r2SCAN gives monoclinic AlScLa₂O₆ (#14) a B0 of 178 GPa.
r2SCAN gives Mg3Nb2N5 (C2/m) a shear elastic modulus of 162 GPa and a Young's modulus of elasticity of 389 GPa.
HSE06 gives tetragonal LiBTe₂ (#122) a net magnetic moment μ of 0.00 Bohr magnetons per atom.
r2SCAN predicts that hexagonal lanthanum phosphide (LaP) (#194) has a theoretical VBM–CBM gap of 0.15 eV.
Boltzmann equation in PET-MAD, on a structure that the potential relaxed and DFT didn't gives cubic calcium oxide (CaO) (#225) (temperature: 300, grain: 20) an average lattice thermal conductivity at 300 K from the Boltzmann transport equation with a machine-learned potential of 26.12 W/mK, a BTE-calculated κ_latt in the direction of easiest heat flow at 300 K (ML interatomic potential) of 26.12 W/mK, a LTC in the most thermally resistive direction at 300 K from the phonon Boltzmann equation with MLIP force constants of 26.12 W/mK, an anisotropy factor κ_lat(max)/κ_lat(min) at T = 300 K from the BTE with MLIP force constants of 1.00, an orientation-averaged phonon thermal conductivity at 300 K excluding phonon-isotope scattering (BTE with MLIP force constants) of 27.19 W/mK and a MLIP-predicted mean relative line width of the phonon modes at 300 K from the Peierls-Boltzmann equation of 1.71 %. As measured, CaO (rock salt, Fm-3m) has a thermal conductivity of 29 W/(m K) (293 K).
HSE06 predicts that tetragonal Bi₁₂GeO₂₀ (#82) has an atomic volume of 16.6 Å³/atom. In the lab, Bi12GeO20 (I23) shows a volume of 15.82 Å³/atom (diffraction).
r2SCAN predicts that tetragonal Al₂Zn₂Nd (#139) has an E_f of -0.50 eV atom⁻¹.
r2SCAN, from the optical spectrum predicts that orthorhombic Au₃AgRb₃ (#63) has an intraband plasma energy ħω_p of 3.40 eV.
r2SCAN predicts that the (010) face of monoclinic V₃Bi₂K₃O₁₂ (#15) has an ionization potential of 5.34 eV.
r2SCAN predicts that the (10-1) face of monoclinic Hg₂SbAs₂P (#4) has a surface energy γ of 0.22 J/m2.
r2SCAN, at 300 K with vibrations gives tetragonal Be₆SiO₈ (#121) a mean atomic volume at T = 300 K (r²SCAN, lattice vibrations included) of 7.67 Å³/atom.
r2SCAN+rVV10 predicts that orthorhombic Cs₄OAt₂ (#55) has an atomic volume of 47.2 Å³/atom.